tetragonal MnFeCo (I4mm); GGA-PBE (remark: doubtful); density of states within about 0.2 eV of the Fermi level 1.503 states/eV per atom; mean Fermi velocity 2.516 10⁵ m/s; spin polarisation near the Fermi level -28.11 %; largest spin moment on one atom 1.872 μB
tetragonal TiCrN2 (P4/mmm), +1.2% (110) biaxial strain; DFT-LDA; volume 9 Å³ per atom
monoclinic Cu2NiSn (Pm), uniaxial strain ∥ [100]: +1%; GGA-PBE; density of states within about 0.2 eV of the Fermi level 0.444 states/eV per atom
cubic PTO (Pm-3m), constrained to the PbHfO3 lattice; revTPSS; bulk modulus 98 GPa [measured: unstrained PbTiO3 (tetragonal perovskite, P4mm): bulk modulus 85.7 GPa (X-ray diffraction)]
rhombohedral Ga5PAs4 (R3m); SevenNet-0+D3(BJ) (machine-learned potential); formation energy -0.3 eV per atom
rock-salt hafnium nitride; MS2; density of states within about 0.2 eV of the Fermi level 0.306 states/eV per atom; mean Fermi velocity 10.87 10⁵ m/s
cubic nickel germanate (Fd-3m), -0.75% (001) biaxial strain; rigid-ion Morse (force field); volume 10 Å³ per atom
orthorhombic FeNi2 (Fmmm); EAM (force field); volume 10 Å³ per atom
YInGa4N6 (Cm); HSE06@PBE; computed smallest direct gap 2.443 eV
orthorhombic InGaN2 (Pmc2_1); GGA-PBE; volume 14 Å³ per atom
SnSi3O8 (C2/m), Cm order; GGA-PBEsol; energy relative to the P2/m order -8.748 meV/atom
cubic BST50 (Fm-3m), uniaxial strain ∥ [111]: -1.5%; PET-OMat-S (machine-learned potential); volume 13 Å³ per atom
rhombohedral Ti5Co4Sb4 (R3m); GGA-PBE; formation energy -0.5 eV per atom
rhombohedral Mg2TiGeO6 (R3), under uniaxial strain of +1.6% in the [0001] direction, other dimensions fixed; SCAN; mean electron effective mass 1.49 electron masses
trigonal TiCoNiSi6 (P3m1), uniaxial strain ∥ [11-20]: -1%; PET-OMat-S (machine-learned potential); energy relative to the unstrained cell 0.564 meV/atom; uniaxial stress, positive in tension -1.276 GPa
orthorhombic SiWO4 (Cmmm); GGA-PBEsol; volume 9 Å³ per atom
trigonal CdHgSe2 (P3m1), -4.5% (11-20) biaxial strain; HSE06 hybrid DFT (remark: doubtful: the step to a band edge, which was taken from another method's bands, may not hold here); computed smallest direct gap 0.385 eV
WSeTe, sheet, -0.5% biaxial strain in its plane; DFT-LDA (remark: doubtful); electron affinity 4.1 eV
orthorhombic FeCoPtNi (Pmmm); WC; net magnetic moment 1.4 μB per atom [measured: Fe0.25Co0.25Ni0.25Pt0.25 (alloy, Fm-3m): saturation moment per atom 1.464 μB (magnetization isotherm at 50 K)]
rhombohedral YTlO3 (R32); GGA-PBE; density 7.536 g/cm³; mean distance to the nearest neighbour 2.245 Å; lattice constant a 5.789 Å; lattice constant c 15.54 Å; mean distance from the Tl site to its 6 nearest neighbours 2.341 Å
rhombohedral Sc2ZnO4 (R3m); SevenNet-l3i5 (machine-learned potential) (remark: without LO-TO splitting); highest zone-center phonon frequency 622 cm⁻¹
BaSrZrSnO6 (F-43m); GGA-PBEsol; volume 14 Å³ per atom
monoclinic Ti2PtNiSi4 (Pm), +1% (010) biaxial strain; GGA-PBE; lattice constant a 5.980 Å; lattice constant b 2.909 Å; lattice constant c 6.705 Å; density 6.575 g/cm³; mean distance to the nearest neighbour 2.463 Å; shortest distance from Si to its first shell of neighbours 2.395 Å
orthorhombic CuAlH4 (Cmmm); PBE+D4+U; density of states within about 0.2 eV of the Fermi level 0.011 states/eV per atom